Calculated properties

formula, space group, system, functional, remark, volume [Å³/atom], lab value
ordered PbSnSe0.5S0.5Te, "Pm, No. 6", -, HSE06, -, 30.4, -
ScNbCo4, "F-43m, No. 216", (110) in-plane biaxial strain of +1%, r²SCAN, -, 12.8, -
Zn2SnO4 (dizinc stannate), "I41/amd, No. 141", at a pressure of 9 GPa, r2SCAN+D3(BJ)-ATM, -, 10.0, -
Ti2C, P-3m1, -, HISS, -, 13.0, -
CaPdBi2O6, R3, -, PBEsol, -, 13.8, -
ScZnSn, "Cmcm, No. 63", -, r²SCAN, -, 19.8, -
ordered In0.75Ga0.25Te0.5Se0.25S0.25, "Cm, No. 8", -, r2SCAN+rVV10, -, 31.3, -
Ir8PdPt, "P4/m, No. 83", -, r2SCAN+SOC, -, 14.4, -
LaTeO3F, "P-1, No. 2", -0.5% uniaxial strain parallel to [100], r²SCAN, -, 19.4, -
Fe5Ni, "P4/mmm, No. 123", -1.5% uniaxial strain parallel to [001], PET-OMat-S (machine-learned potential), not the ground state, 11.5, -
SO3 (sulfuric anhydride), "P21/c, No. 14", (010) in-plane biaxial strain of +3%, r2SCAN+D3(BJ), -, 13.7, unstrained SO3 (P21/c): volume 13.78 Å³/atom (diffraction)
hexagonal chromium disilicide, -, (0001) in-plane biaxial strain of -0.5%, PET-OMat-S (machine-learned potential), -, 11.8, unstrained CrSi2 (P6422): volume 12.02 Å³/atom (diffraction)
GeSi2, P-3m1, at 1.5 GPa, PBEsol, -, 20.5, -
Ba4BiTe2Br, "I4/mmm, No. 139", -, HSE06, -, 43.6, -
AlScIn2N4, I4/mmm, at 8 GPa, r2SCAN+D3(BJ)-ATM+SOC, -, 10.9, -
Ba2LuO3Cl, "P4/nmm, No. 129", -, r2SCAN+rVV10, -, 19.6, -
stannite CZGSe, "I-42m, No. 121", (001) in-plane biaxial strain of -1%, HSE06, -, 21.9, unstrained Cu2ZnGeSe4 (I-42m): volume 21.73 Å³/atom (diffraction)
ZnSiN2 (zinc silicon nitride), "R-3m, No. 166", +1.6% uniaxial strain parallel to [0001], PBEsol, -, 8.7, -
ordered Ba0.5Sr0.5Ge2As2, "P2/m, No. 10", -, vdW-DF3-opt1, -, 24.5, -
Hf2GeN, "P63/mmc, No. 194", (0001) in-plane biaxial strain of +1.2%, SevenNet-l3i5 (machine-learned potential), -, 15.3, -
Sc2GaAlN4, C2/m, at 8 GPa, MS0, -, 9.9, -
YInGe2O7, C2, -, PBEsol, -, 13.4, -
GeSiC, "Imm2, No. 44", +1.5% uniaxial strain parallel to [100], r²SCAN, -, 14.4, -
AlNbPt2, "P4/mmm, No. 123", -, r2SCAN-L, -, 15.4, -
Ca2Rh3Co, "R-3m, No. 166", -, r2SCAN+rVV10, -, 17.0, -
Zr3SSeTe4, "P3m1, No. 156", (0001) in-plane biaxial strain of +2%, LDA, -, 26.8, -
Ca4AsSeSCl, "I-4m2, No. 119", -1% uniaxial strain parallel to [100], PBEsol, -, 24.2, -
Hf3TiO8, Immm, -, PET-OMat-S+D3(BJ) (machine-learned potential), -, 12.0, -
chalcopyrite copper aluminum sulfide, -, -, r²SCAN, -, 18.4, volume 18.57 Å³/atom (diffraction)
VMo, "Pm-3m, No. 221", -, LAK, -, 14.9, -
SrZnGeS4, "I-4, No. 82", -, PBEsol, -, 23.2, -
Zn2AgInTe4, "I-42m, No. 121", -, HSE06, -, 31.5, -